Computed values

## Ni2Co3Si10 in I4/mmm
DFT (PBE) results
calculated VBM–CBM gap: 0.00 eV

## GeHf2N4 in P21/m, at p = 5 GPa
DFT (PBEsol) results
volume per atom: 14.0 A^3/atom

## V2CuS4 in Fd-3m, at p = 3 GPa
DFT (PBEsol) results
remark: doubtful: the run may have ended in a false, metastable or unconverged electronic or spin state
magnetic moment per atom: 0.34 μB/atom

## Cu3Au-type SnPt3, at p = 2.5 GPa
MS2 results
calculated VBM–CBM gap: 0.00 eV

## CaF2-type In2Pt
DFT (PBE) results
volume per atom: 22.7 A^3/atom
experiment: volume 21.48 Å³/atom (diffraction)

## GeSSe in P3m1, -0.8% biaxial strain in the (0001) plane
PBE+D3(BJ) results
remark: without LO-TO splitting
highest Γ-point phonon frequency: 353 cm^-1

## CoCu in Pm-3m
MACE-MPA-0 (machine-learned potential) results
volume per atom: 11.7 A^3/atom

## GaInCdO4 in Imma
DFT-LDA results
remark: doubtful
hole conductivity effective mass (directional harmonic mean): 1.631 m₀

## ScBP2 in Cm
MACE-MPA-0 (machine-learned potential) results
B0: 75 GPa

## AlBN2 in P-4m2, (100) in-plane biaxial strain of -2%
DFT (PBE) results
remark: without LO-TO splitting
highest Γ-point phonon frequency: 953 cm^-1

## ScIn3O6 in R3, -2% uniaxial strain along [11-20]
DFT-LDA results
mean lateral strain ε_lat: 0.763 %

## Mn2HfTiO6 in R3, -0.5% biaxial strain in the (0001) plane
DFT-LDA results
perpendicular strain ε⊥ along the (0001) normal: 0.503 %

## HfSi2O6 in C222, +1.8% shear strain between [100] and [010]
HSE06@PBE results
calculated VBM–CBM gap: 6.75 eV

## CdI2-type VTe2, cell parameters taken from PtTe2
DFT (PBE) results
magnetic moment per atom: 0.55 μB/atom

## ordered Sn0.5Si0.5O2 in Cc
rigid-ion Morse (force field) results
remark: doubtful: it relaxed to a cell whose proportions differ from the given one's by over 8%
volume per atom: 16.5 A^3/atom

## zinc-blende SnS
PET-MAD-S 1.6 (machine-learned potential) results
volume per atom: 33.9 A^3/atom
experiment: SnS (Pnma): volume 24.54 Å³/atom (diffraction)

## ordered GaSe0.5S0.5 in R3m
SevenNet-l3i5+D3(BJ) (machine-learned potential) results
volume per atom: 22.9 A^3/atom

## Al2BN3, free-standing 2D crystal, +2% in-plane biaxial strain
HSE06@PBE results
E_vac − E_CBM: 1.95 eV

## SbVSe4 in P-6m2, (0001)-layered antiferromagnetic order
PBE+D3(BJ) results
magnetic moment per atom: 0.00 μB/atom

## Zr2SrBaO6 in Amm2, (010) in-plane biaxial strain of +1.5%
PET-OMat-S (machine-learned potential) results
volume per atom: 15.2 A^3/atom

## Ba2Sb in I4/mmm
DFT (PBEsol) results
D(E) averaged from about 0.2 eV below to about 0.2 eV above EF: 0.696 states/eV per atom
shear modulus (VRH average): 15.82 GPa
VRH Young's modulus: 39.33 GPa
c11: 42.68 GPa
c12: 9.05 GPa
c13: 16.49 GPa

## V6AlSb in Pm-3
DFT (PBEsol) results
formation energy from the elements: -0.14 eV atom⁻¹

## Cu2Pt in P-3m1
MACE-MPA-0 (machine-learned potential) results
volume per atom: 13.5 A^3/atom

## cubic NaO3Cl
revPBE results
remark: doubtful: it includes the strain energy of another functional's geometry
formation energy from the elements: -0.48 eV atom⁻¹
experiment: formation enthalpy -365.8 kJ/mol (cubic)